In experiments on K2Zn(CN)4 (Fd-3m), the volume is 22.41 Å³/atom (diffraction). When spinel-type K2Zn(CN)4 is calculated with vdW-DF2, the volume is 22.9 Å³/atom.
When Er2CdS4 (Fd-3m) is measured, the band gap is 1.8 eV (spinel). We ran vdW-DF-cx on Er2CdS4 spinel (remark: 4f levels left out) and found that its calculated direct band gap is 1.05 eV.
When red bronze KMo3O9 [C2/m] (on the r2SCAN structure) is calculated with evGW0, the calculated direct band gap is 1.57 eV.
Measurements on Ni3Sn4 (C2/m) find a volume of 17.86 Å³/atom (diffraction). We ran LAK on Ni3Sn4 [C2/m] and found that its volume is 18.8 Å³/atom.
We ran r²SCAN+rVV10 on Hf2InC MAX phase [P6_3/mmc] and found that its enthalpy of formation is -0.84 eV/atom.
In the lab, NaF (Fm-3m) shows a volume of 12.49 Å³/atom (341 K, diffraction). When rock-salt NaF is calculated with r²SCAN, the volume is 12.1 Å³/atom.
We ran PBE+D3 on Ba3NiTa2O9 [P-3m1] (remark: in its own antiferromagnetic order) and found that its magnetization M is 0.00 μ_B/atom.
When SrCl2 (Fm-3m) is measured, the zone-centre TO phonon is 141 cm⁻¹ (fluorite, single crystal, infrared). We ran MS2 on fluorite-type SrCl2 [Fm-3m] and found that its frequency of the q = 0 transverse optical mode is 142 1/cm.
When HfB2O5 [P21/c] is calculated with r²SCAN+rVV10, the cohesive energy is 7.29 eV/atom.
Experimentally, Nd2Te3 (phase not stated) has a formation enthalpy of -190 kcal/mol (298 K). We ran r²SCAN+D3 on Nd2Te3 [Pnma] and found that its enthalpy of formation is -1.75 eV/atom.
In the lab, PbBi2S4 (Pnma) shows a volume of 25.03 Å³/atom (diffraction). When galenobismutite (PbBi2S4) is calculated with vdW-DF2 (remark: it relaxed far from the starting structure), the volume is 29.0 Å³/atom.
Experimentally, Sc2O3 (Ia-3) has a formation enthalpy of -1909 kJ/mol (C-type (bcc), 298.15 K). When cubic Sc2O3 [Ia-3] is calculated with LAK, the enthalpy of formation is -3.86 eV/atom.
Measurements on Pt5Se4 (P21/c) find a volume of 18.35 Å³/atom (diffraction). We ran HSE06 on Pt5Se4 [P2_1/c] and found that its volume is 18.5 Å³/atom.
As measured, TiS3 (P21/m) has a volume of 18.12 Å³/atom (293 K, diffraction). We ran BEEF-vdW on TiS3 [P21/m] and found that its volume is 20.1 Å³/atom.
We ran r²SCAN+rVV10 on AlB2-type NbB2 [P6/mmm] and found that its volume is 9.2 Å³/atom.
We ran HSE06+D3 on MnP-type NiSi and found that its elastic modulus C33 is 270 GPa, its elastic modulus C44 is 145 GPa and its elastic modulus C66 is 163 GPa.
Experimentally, GdAlO3 (Pnma) has an ordered moment of 6.1 μB (for Gd, below 0.83 of the Néel temperature, neutron diffraction). We ran LAK on GdAlO3 perovskite [Pnma] and found that its spin magnetic moment μS on the gadolinium atom is 6.92 μ_B.
When ZnAl2O4 (Fd-3m) is measured, the highest zone-centre phonon is 758 cm⁻¹ (single crystal, Raman). We ran optB88-vdW on gahnite (ZnAl2O4) (remark: without LO-TO splitting) and found that its highest-frequency Γ mode without LO–TO splitting is 752 1/cm.
We ran PBE0 on zircon-type CeVO4 (remark: in its own antiferromagnetic order) and found that its magnetization M is 0.00 μ_B/atom.
Measurements on LaSi2 (I41/amd) find a = 4.28 Å (ThSi2 type). When α-ThSi2-type LaSi2 [I41/amd] is calculated with rev-vdW-DF2, the lattice constant a is 4.319 angstrom and the lattice constant c is 13.862 angstrom.
We ran revTPSS on BaMn2P2 [I4/mmm] and found that its enthalpy of formation is -0.82 eV/atom.
We ran B3LYP on LaFe4Sb12 [Im-3] (remark: in its own antiferromagnetic order) and found that its magnetization M is 0.00 μ_B/atom.
Experiment gives Co2MnGe (Fm-3m) a saturation moment per atom of 1.272 μB (polycrystal, saturation magnetisation from M-H loops at 5 K). When L21 Co2MnGe is calculated with OFR2, the magnetization M is 1.25 μ_B/atom.
We ran vdW-DF2 on spinel ZnCo2O4 and found that its enthalpy of formation is -1.52 eV/atom.